Computed values

KB2PO6 in P21 was studied in HSE06 hybrid DFT, where its calculated band gap equals 8.18 eV.
Within r2SCAN meta-GGA, Sc7Cl10 in C2/m is found to have a volume of 24.6 Å³/atom. In experiments on Sc7Cl10 (C2/m), the volume is 23.71 Å³/atom (diffraction).
Within r2SCAN meta-GGA, K2CaSnI6 in P21/m is found to have a net moment of 0.00 μB/atom.
Within r2SCAN meta-GGA, Cs2Pd3Tl5 in R-3m is found to have an energy of formation of -0.25 eV/atom.
VCr in Cmmm was studied in r2SCAN meta-GGA, where its shear modulus equals 53 GPa and its Young's modulus equals 137 GPa.
Within r2SCAN meta-GGA, Mn7Rh2 in C2/m is found to have a density of 7.68 g/cm³, a cohesive energy of 3.99 eV/atom and a states at Fermi level of 0.437 per eV per atom.
Within r²SCAN, averaged at 300 K, LiGaS2 in I-42d is found to have a mean hole mass of 0.98 mₑ.
Within HSE06 hybrid DFT, 4H-BaCrO3 in P63/mmc is found to have a calculated least direct gap of 0.39 eV.
UOTe in P4/nmm was studied in DFT (PBE), where its energy of formation equals -2.01 eV/atom.
K2HfCl6 in P4/mnc was studied in DFT (PBE), where its energy of formation equals -2.01 eV/atom. Experiment gives K2HfCl6 (Fm-3m) a formation enthalpy of -1957 kJ/mol (298 K).
Within r2SCAN meta-GGA, MoB in Pnma is found to have an energy of formation of -0.50 eV/atom. In experiments on MoB (phase not stated), the formation enthalpy is -21 kcal/mol (298 K).
Li3BeMnN4 in P-42m was studied in DFT (PBE), where its energy of formation equals -0.42 eV/atom.
Within r2SCAN meta-GGA, stannite Cu2CdSnS4 is found to have a shear modulus of 26 GPa and a Young's modulus of 69 GPa.
Within r²SCAN+rVV10, AlF3·3H2O in Pc is found to have a net moment of 0.00 μB/atom.
Eu2H3Cl in P-3m1 was studied in r²SCAN+U, with Eu²⁺ and U = 5 eV, where its band gap with the 4f electrons by r2SCAN+U equals 0.94 eV.
NaPF6 in Fm-3m (start: r²SCAN) was studied in GW (G₀W₀@r²SCAN), where its calculated band gap equals 13.48 eV.
NaLi4Ba in F-43m was studied in r2SCAN meta-GGA, where its largest atomic moment equals 0.06 μB, its magnetisation equals 0.02 T, its size of the spin polarisation at Fermi level equals 39 % and its lead of parallel spins over the best other order equals 3 meV per magnetic atom.
Ni2ZrS4 in I41/a was studied in HSE06 hybrid DFT, where its calculated least direct gap equals 1.29 eV.
Within r2SCAN meta-GGA, KTl in P-6 is found to have an energy of formation of -0.14 eV/atom. When KTl (Cmce) is measured, the formation enthalpy is -13.5 kcal/mol (298 K).
TeO2 in P212121 was studied in r²SCAN+D4, where its density equals 5.75 g/cm³ and its energy above competing phases equals -60 meV/atom. Experiment gives TeO2 (paratellurite, P41212) a density of 6 g/cm³ (293 K).
Within diffusion Monte Carlo on cohesion (with LDA's fixed nodes, against r²SCAN+rVV10), RbSbO2 in C2/c is found to have a correction by diffusion Monte Carlo to the cohesive energy of -0.09 eV per atom.
NaAuS2 in C2/m was studied in HSE06 hybrid DFT, where its calculated least direct gap equals 2.10 eV, its density equals 5.08 g/cm³ and its energy above competing phases equals 29 meV/atom.
GaNbO4 in P2/c was studied in G₀W₀@r²SCAN, where its least direct gap by G0W0 from r2SCAN equals 4.95 eV and its excess of the least direct gap over the band gap by G0W0 from r2SCAN equals 0.03 eV.
Within r2SCAN meta-GGA, inverse perovskite Ba3GeO in Pnma is found to have a density of 5.35 g/cm³, an energy above competing phases of -29 meV/atom and a cohesive energy of 4.08 eV/atom.
LiCa2Tl in Fm-3m was studied in DFT (PBE), where its net moment equals 0.00 μB/atom.
CsBF4 in P4/nbm was studied in r²SCAN0, where its calculated band gap equals 10.94 eV.
Sr2InRuO6 in P42/n was studied in r2SCAN meta-GGA, where its net moment equals 0.00 μB/atom.
NaScP2S6 in Fdd2 was studied in r2SCAN meta-GGA, where its density equals 2.11 g/cm³, its energy above competing phases equals -48 meV/atom and its cohesive energy equals 3.98 eV/atom.
CaNi5Si3 in Cm was studied in r2SCAN meta-GGA, where its density equals 5.44 g/cm³, its energy above competing phases equals 236 meV/atom, its cohesive energy equals 4.74 eV/atom and its states at Fermi level equals 0.51 per eV per atom.
Within r²SCAN+rVV10, NaTbS2 in R-3m (remark: 4f moments left out) is found to have a net moment of 0.00 μB/atom.
Tm2O3 in C2/m was studied in HSE06 hybrid DFT, where its volume equals 12.9 Å³/atom. Measurements on Tm2O3 (Ia-3) find a volume of 14.43 Å³/atom (diffraction).
Cs2BiCl5 in C2/m was studied in r2SCAN meta-GGA, where its energy of formation equals -1.80 eV/atom.